Computed values

| Compound | Space group | Method | Result | observed |
|---|---|---|---|---|
| AgCl3 | P-3m1 | DFT (PBE) | energy of formation -0.2 eV/atom | - |
| SnSb2Te4 | R-3m | r2SCAN+rVV10 | volume 33 Å³/atom | volume 31.94 Å³/atom (diffraction) |
| potassium cuprate(III) | Cmcm | r2SCAN meta-GGA | electronic permittivity by r2SCAN 3.67 | - |
| Pt3VO8 | P2/m | r2SCAN meta-GGA | net moment 0.0 μB/atom | - |
| cesium selenide | Fdd2 | rev-vdW-DF2 | net moment 0.0 μB/atom | - |
| Tl3TaS4 | I-43m | optB86b-vdW | net moment 0.0 μB/atom | - |
| Na5EuO4 | P-42m | DFT (PBEsol) | PBEsol gap of the bands other than f, at the valence in the Hubbard-I limit 2.4 eV | - |
| SnRuSe | Pmn21 | r2SCAN meta-GGA | net moment 0.0 μB/atom | - |